DFT results

HSE03 gives hexagonal ZrVS4 in P-6m2 (fixed ZrMoS4 cell) (remark: doubtful) a net magnetic moment μ of 0.17 μ_B/atom. As measured, BaFeO3 (cubic perovskite, Pm-3m) has a saturation moment per atom of 0.7 μB (powder, in a saturating field, magnetisation). revPBE gives cubic perovskite BaFeO3 (ferromagnetically ordered) a net magnetic moment μ of 0.72 μ_B/atom. DFT-LDA predicts that trigonal Ti2VS2Se4 in P3m1 (+1.5% uniaxial strain parallel to [1-100]) has a net magnetic moment μ of 0.09 μ_B/atom. PBE+U gives Ni2Zn2OF6 in Fd-3m a net magnetic moment μ of 0.00 μ_B/atom.